Within a photodiode's simulation (drift-diffusion, with HSE06's gap and AMSET on r2SCAN's bands), In3Ga3As2P4 in I-42d (wavelength: 670, thickness: 2000, diameter: 20, bias: 3, gap: HSE06, bands: semilocal) is found to have a photodiode bandwidth of 37.89 GHz, a quantum efficiency at 670 nm of 100 %, a bandwidth-efficiency product of 37.77 GHz and a saturation current density of 4570.2 A/cm². Zn$_{2}$TeS in Pna2$_{1}$ was studied in r2SCANh, where its calculated least direct gap equals 2.80 eV, its calculated band gap with spin-orbit coupling equals 2.64 eV, its density equals 5.08 g/cm³ and its energy above competing phases equals 39 meV/atom. Measurements on ZnS0.5Te0.5 (alloy) find a band gap of 2.36 eV. Within an optimally tuned hybrid with spin-orbit coupling, LaAgOTe in P4/nmm is found to have a calculated band gap of 2.43 eV. Within r2SCAN+rVV10, BeSO4 in I-4 (temperature: 300) is found to have a lattice thermal conductivity along c at 300 K by the Boltzmann equation in r2SCAN of 17.62 W/(m K). ZrCuSiAs-type LaZnAsO in P4/nmm was studied in HSE, where its calculated least direct gap equals 1.35 eV, its density equals 6.41 g/cm³ and its energy above competing phases equals -119 meV/atom. As measured, it has a band gap of 1.5 eV (tetragonal ZrCuSiAs-type, quoted from earlier work). Within r²SCAN, CsBaHfNbO6 in F-43m is found to have an electronic permittivity of 5.02, a lowest optical vibration at Γ of 47 cm⁻¹, a highest vibration at Γ, with the longitudinal shift of 788 cm⁻¹ and a mean frequency of the polar vibrations of 48 cm⁻¹. K$_{5}$Ni$_{2}$O$_{4}$F in P4/ncc was studied in r2SCAN+U, where its formation energy equals -1.53 eV/atom. Within DD-r2SCANH, BeCo$_{2}$O$_{4}$ in Pnma is found to have a calculated band gap of 3.20 eV. CsZnScS3 in Cmcm was studied in r2SCAN+rVV10, where its volume equals 24.6 Å³/atom. CaRh2P2 in I4/mmm (spin-orbit: if heavy) was studied in isotropic Eliashberg theory in r2SCAN, where its superconducting temperature by isotropic Eliashberg theory in r2SCAN, with any correction for spin-orbit coupling equals 3.2 K. Cs2TlGe3F9 in P1 was studied in r²SCAN (remark: without LO-TO splitting), where its highest zone-center phonon equals 567 cm-1. Sm6TaO12 in R-3 was studied in r²SCAN, where its lowest optical vibration equals 99 cm⁻¹. AlTaO$_{4}$ in I4$_{1}$md (temperature: 300, grain: 20, mass of: Al, mass: 10.8) was studied in Boltzmann equation in the hybrid HSE06, with Al's mass set to 10.8, where its mean lattice thermal conductivity in grains of 20 nm at 300 K by the Boltzmann equation in HSE06, with one element's mass changed equals 4.82 W/(m K). Hg$_{2}$CdZnS$_{4}$ in Pmn2$_{1}$ (temperature: 300) was studied in r2SCAN+rVV10, where its lattice thermal conductivity in its best direction at 300 K by the Boltzmann equation in r2SCAN equals 1.11 W/(m K), its mean lattice thermal conductivity with one isotope of each element at 300 K by the Boltzmann equation in r2SCAN equals 0.84 W/(m K), its share of the heat-carrying phonons' scattering that is by four-phonon collisions in r2SCAN with dispersion forces at 300 K equals 34 %, its free path beyond which half of the heat is carried at 300 K by the Boltzmann equation in r2SCAN equals 8.2 nm, its lattice thermal conductivity along a at 300 K by the Boltzmann equation in r2SCAN equals 1.11 W/(m K) and its lattice thermal conductivity along b at 300 K by the Boltzmann equation in r2SCAN equals 0.62 W/(m K). Within r²SCAN, CaMgO2 in R-3m is found to have a shear modulus of 90 GPa and a Young's modulus of 221 GPa. Within Boltzmann equation in r2SCAN, Ti$_{2}$Nb$_{3}$Co$_{4}$CuGe$_{5}$ in I$\bar{4}$m2 (temperature: 300) is found to have a mean lattice thermal conductivity in r2SCAN at 300 K of 19.0 W/(m K), a lattice thermal conductivity in its worst direction at 300 K by the Boltzmann equation in r2SCAN of 12.81 W/(m K), a ratio of the best direction's lattice thermal conductivity to the worst's at 300 K by the Boltzmann equation in r2SCAN of 1.73, a mean width of the phonons, as a share of their frequency, at 300 K by the Boltzmann equation in r2SCAN of 0.37 % and a share of the lattice thermal conductivity that is tunnelling between modes at 300 K by the Boltzmann equation in r2SCAN of 1.60 %. Within r²SCAN, SiO$_{2}$ in I$\bar{4}$2d is found to have an energy given off in reacting with ice of 0.00 eV per molecule and a mass that the first step takes up from ice of 0.00 %. Within r2SCAN+rVV10, Ac$_{2}$PbSe in P4/mmm is found to have a formation energy of -1.49 eV/atom. NaCuAl$_{2}$Te$_{4}$ in P2$_{1}$/m was studied in r2SCAN+rVV10, where its magnetic moment equals 0.00 μB/atom. Pt$_{4}$InBi$_{2}$Te in P$\bar{6}$m2 was studied in r²SCAN, where its magnetic moment equals 0.00 μB/atom. LiYMgMoN$_{4}$ in Pc was studied in r²SCAN, where its static dielectric constant equals 12.5. Within GGA-PBEsol, Zn2HfTiN4 in Cc is found to have a formation energy of -0.97 eV/atom. Within phonons at Γ and the response to a field (r2SCAN+rVV10), GeSiBr in P6$_{3}$/mmc (temperature: 300, bands: hse06, carriers: electrons, doping: 19) is found to have a static permittivity, as AMSET was given it of 7.8 and a polar phonon's effective energy of 15 meV. Bi$_{3}$Ir$_{8}$Sb$_{5}$Se$_{6}$S$_{2}$ in P1 was studied in r2SCAN with the gap of HSE06, with independent particles, where its film's extinction coefficient k at 365 nm equals 2.46 and its film's refractive index n at 365 nm equals 4.09. Within r²SCAN, the (0001) surface of Al$_{3}$BS$_{6}$ in P6$_{3}$ is found to have a surface energy of 0.31 J/m2. The (111) surface of Heusler Co$_{2}$MnSi was studied in r²SCAN, where its surface energy equals 2.81 J/m2. Within r2SCAN+rVV10, ZrSeS$_{2}$ in P2$_{1}$/m is found to have a formation energy of -1.33 eV/atom. Within r2SCAN+U+rVV10, MnV$_{5}$Cl$_{12}$ in P$\bar{3}$m1 is found to have a density of 3.12 g/cm³ and an energy above competing phases of 2 meV/atom. Within r²SCAN, La$_{3}$Be$_{2}$P$_{4}$N$_{11}$ in P4bm is found to have a volume of 12.3 Å³/atom. Within r2SCAN+rVV10, LiMg$_{4}$Cu$_{4}$Ge$_{4}$ in P$\bar{4}$3m is found to have a width of the clear window above the lowest plasmon of 0.00 eV, a width of the hyperbolic range of photon energy of 0.00 eV, a chroma C* of 37, a lightness L* of 49, a redness a* of 12 and a yellowness b* of -36. AgGa$_{3}$ in R$\bar{3}$m was studied in r²SCAN, where its shear modulus equals 19 GPa and its Young's modulus equals 51 GPa. Within HSE, Al$_{3}$Ge$_{2}$As$_{3}$ in R3m (temperature: 300) is found to have a lattice thermal conductivity in its best direction at 300 K by the Boltzmann equation in HSE06 of 56.45 W/(m K), a mean lattice thermal conductivity with one isotope of each element at 300 K by the Boltzmann equation in HSE06 of 52.88 W/(m K), a share of the heat-carrying phonons' scattering that is by four-phonon collisions in HSE06 at 300 K of 12 %, a free path beyond which half of the heat is carried at 300 K by the Boltzmann equation in HSE06 of 271.0 nm, a lattice thermal conductivity along a at 300 K by the Boltzmann equation in HSE06 of 56.45 W/(m K) and a lattice thermal conductivity along b at 300 K by the Boltzmann equation in HSE06 of 56.45 W/(m K).